{"compound": "monoclinic Nb₂CN", "space_group": "C2/m", "system": "under uniaxial strain of +1.5% in the [100] direction", "method": "r2SCAN", "V/N [Å³/atom]": 11}
{"compound": "tetragonal Cu₂InGaSe₄", "space_group": "I4̄", "method": "PET-MAD-S 1.6 (machine-learned potential)", "V/N [Å³/atom]": 23}
{"compound": "TlInS₂-III", "space_group": "P6₃/mmc", "method": "optB88-vdW", "calculated energy gap [eV]": 0.2, "expt.": "TlInS2 (monoclinic layered, C2/c): band gap 2.23 eV (300 K, optical measurements)"}
{"compound": "orthorhombic MgCdF₄", "space_group": "Cmmm", "system": "-1.5% equibiaxial strain in (010)", "method": "PET-OMAD-S (machine-learned potential)", "remark": "without LO-TO splitting", "highest optical phonon frequency at Γ [1/cm]": 510}